Computed values

* GdTe3 (space group Cmcm, no. 63): rVV10 bulk modulus 42 GPa
* Zr3Pt3AlGa2 (space group Amm2, no. 38): PET-OMAD-S (machine-learned potential) bulk modulus 154 GPa
* Ba2Ag (space group Pnma, no. 62): PET-MAD-S 1.6 (machine-learned potential) bulk modulus 13 GPa
* TiMoGe2Si2 (space group F222, no. 22): PBEsol bulk modulus 164 GPa
* ordered In0.6Ga0.4As0.4Sb0.6 (space group I-4m2, no. 119): SevenNet-0 (machine-learned potential) bulk modulus 40 GPa
* Cd2HgZn3Te6 (space group P31m, no. 157): LDA bulk modulus 51 GPa
* Sn2PtS3Se3 (space group P3m1, no. 156): PBEsol+D3(BJ) (remark: doubtful: it relaxed to a cell whose proportions differ from the given one's by over 8%) bulk modulus 56 GPa
* Y2SiSe (space group R-3m, no. 166): PBEsol bulk modulus 73 GPa
* ordered Pb2SnMgTe3.5S0.5 (space group P1, no. 1): PET-OMAD-S (machine-learned potential) bulk modulus 39 GPa
* LaGa2Si2 (space group P-3m1, no. 164): PBEsol bulk modulus 75 GPa
* Rb2PdSSe (space group Cmc21, no. 36): PET-MAD-S 1.6 (machine-learned potential) bulk modulus 32 GPa
* ordered Zn0.5Hg0.5Se0.125S0.125Te0.75 (space group Cm, no. 8): Stillinger-Weber (force field) bulk modulus 51 GPa
* ordered InP0.25As0.75 (space group R-3m, no. 166): PBEsol bulk modulus 74 GPa
* ordered Ti2PdSi0.5Ge1.5 (space group Amm2, no. 38): r²SCAN bulk modulus 154 GPa
* ZrNb2VN4 (space group Pmm2): PBEsol bulk modulus 312 GPa
* YScAlIn3Te6 (space group C2, no. 5): PET-OMAD-S (machine-learned potential) bulk modulus 34 GPa
* PbBi2TeSe3 (space group P2/m, no. 10): GFN1-xTB (tight binding) bulk modulus 59 GPa
* ordered Sb2Se0.5Te2.5 (space group P2/m, no. 10): PET-OMat-S+D3(BJ) (machine-learned potential) bulk modulus 28 GPa
* La6SbBi3As2 (space group C2, no. 5): PET-OMAD-S (machine-learned potential) bulk modulus 52 GPa
* Pt2Ni5Ga2 (space group C2/m, no. 12): PBEsol bulk modulus 219 GPa
* In3As2P (space group Cmc21, no. 36): PET-OMat-S+D3(BJ) (machine-learned potential) bulk modulus 56 GPa
* KTlLiRhF6 (space group F-43m): SevenNet-0 (machine-learned potential) bulk modulus 44 GPa
* InTe (space group C2/m, no. 12): vdW-DF2 bulk modulus 16 GPa [experiment: InTe (I4/mcm): bulk modulus = 28.7 GPa (high-pressure diffraction)]
* Cu2HgSnSe2Te2 (space group C2): PET-OMAD-S (machine-learned potential) bulk modulus 53 GPa